Calculations on O10 Ti5 V1 (Amm2, orthorhombic) with DFT (r2SCAN) (remark: doubtful: it includes the strain energy of another functional's geometry) yield a formation energy of -3.2 eV per atom.
Calculations on Cu1 Sn4 (Ccce, orthorhombic) with DFT (PBE) yield a formation energy of 0.0 eV per atom.
With rev-vdW-DF2, we obtain for tungsten dioxydifluoride (Cmcm, orthorhombic) a formation energy of -2.5 eV per atom.
With DFT (LDA), we obtain for C1 Ge2 Si8 Sn1 (C2, monoclinic) a formation energy of 0.2 eV per atom.
Calculations on SrPbHfTiO6 (Pmmm) with DFT (PBE) (remark: doubtful: it includes the strain energy of another functional's geometry) yield a formation energy of -2.8 eV per atom.
With PET-OMat-S (machine-learned potential), we obtain for Al3 Ga2 In3 N5 P3 (Cm, monoclinic) a formation energy of -0.3 eV per atom.
With PET-OMAD-S (machine-learned potential), we obtain for As1 Ca1 P2 (C2/m, monoclinic) a formation energy of -0.6 eV per atom.
Calculations on ordered Hf₂.₅Zr₀.₅N₄ (I4̄, tetragonal) with DFT (PBEsol) yield a formation energy of -1.5 eV per atom.
With DFT (LDA), we obtain for MgCdZn2S4 (Cm) a formation energy of -1.0 eV per atom.
Experiment gives Sb2 Se5 Sn2 (phase not stated) a formation enthalpy of -338.6 kJ/mol (298 K, EMF). With DFT (r2SCAN), we obtain for Sb2 Se5 Sn2 (Cm, monoclinic) (remark: doubtful: it includes the strain energy of another functional's geometry) a formation energy of -0.3 eV per atom.
With DFT (PBE), we obtain for ordered Hf₀.₂₅Zr₀.₇₅O₂ (C2/m, monoclinic) a formation energy of -3.4 eV per atom.
In experiments on Ga2O3 (C2/m), the formation enthalpy is -260.3 kcal/mol (β, 298 K). Calculations on beta-gallium sesquioxide with PBE+D3(BJ) (remark: doubtful: it includes the strain energy of another functional's geometry) yield a formation energy of -1.9 eV per atom.
Calculations on Ni1 Pt1 V1 (C2/c, monoclinic) with DFT (PBEsol) yield a formation energy of -0.5 eV per atom.
Experiment gives Ni3Sn4 (C2/m) a formation enthalpy of -0.2487 eV/atom (solution calorimetry in liquid tin). Calculations on Ni3Sn4 (C2/m) with SevenNet-l3i5 (machine-learned potential) yield a formation energy of -0.2 eV per atom.
With DFT (PBE), we obtain for C3 Ge2 Si3 (Cmm2, orthorhombic) a formation energy of 0.4 eV per atom.
With vdW-DF-C09, we obtain for ReRu (R-3m) (remark: doubtful: it includes the strain energy of another functional's geometry) a formation energy of 0.1 eV per atom.
With PET-MAD-S 1.6 (machine-learned potential), we obtain for Hf2 N8 Pb1 Si3 (C2, monoclinic) a formation energy of -0.9 eV per atom.
With DFT (PBE), we obtain for Ag8 O3 S1 (F4̄3m, cubic) a formation energy of -0.1 eV per atom.
Calculations on a freestanding sheet of Pt2 S1 Se2 Te1 (P3m1, trigonal) (1L) with SevenNet-0 (machine-learned potential) (remark: doubtful: it includes the strain energy of another functional's geometry) yield a formation energy of -0.4 eV per atom.
With DFT (PBEsol), we obtain for Hg1 S3 Se3 Zn5 (P3m1, trigonal) a formation energy of -0.6 eV per atom.
With PET-OMat-S+D3(BJ) (machine-learned potential), we obtain for a freestanding sheet of Mo1 S2 Te2 W1 (Cm, monoclinic) (1L) a formation energy of -0.4 eV per atom.
Experiment gives NiS2 (Pa-3) a formation enthalpy of -34 kcal/mol (298 K). With MACE-MPA-0 (machine-learned potential), we obtain for pyrite-type nickel disulphide (Pa3̄, cubic) a formation energy of -0.2 eV per atom.
With DFT (r2SCAN), we obtain for Ge2 Nb1 Ti1 (Cmmm, orthorhombic) (remark: doubtful: it includes the strain energy of another functional's geometry) a formation energy of -0.4 eV per atom.
Calculations on Ba2 O6 Pb1 Sn1 (I4/m, tetragonal) with DFT (r2SCAN) yield a formation energy of -2.2 eV per atom.
As measured, SnS (Pnma) has a formation enthalpy of -100 kJ/mol (298 K). With rev-vdW-DF2, we obtain for alpha-stannous sulfide (remark: doubtful: it includes the strain energy of another functional's geometry) a formation energy of -0.6 eV per atom.
Calculations on Ge2 Hf1 Si2 Ti1 (C2, monoclinic) with MACE-MPA-0 (machine-learned potential) yield a formation energy of -0.4 eV per atom.
Calculations on ordered Zr₀.₅Hf₀.₅O₂ (I4₁/a, tetragonal) with DFT (PBE) (remark: doubtful: it includes the strain energy of another functional's geometry) yield a formation energy of -3.4 eV per atom.
Experiment gives Sb2S3 (amorphous) a formation enthalpy of -35.2 kcal/mol (298 K, orange form). Calculations on diantimony trisulfide (C2/m, monoclinic) with r2SCAN+D3(BJ) yield a formation energy of -0.3 eV per atom.
With DFT (PBEsol), we obtain for Rh1 Ru1 (R3̄m, rhombohedral) a formation energy of 0.1 eV per atom.
With rVV10, we obtain for a sheet of CuCrBr4 (P2/m) (1 layer) a formation energy of -0.7 eV per atom.
With PET-OMAD-S (machine-learned potential), we obtain for Cd2 Hg1 S5 Zn2 (Cm, monoclinic) a formation energy of -0.6 eV per atom.
Calculations on As4 Ge3 (P31c, trigonal) with DFT (r2SCAN) yield a formation energy of 0.1 eV per atom.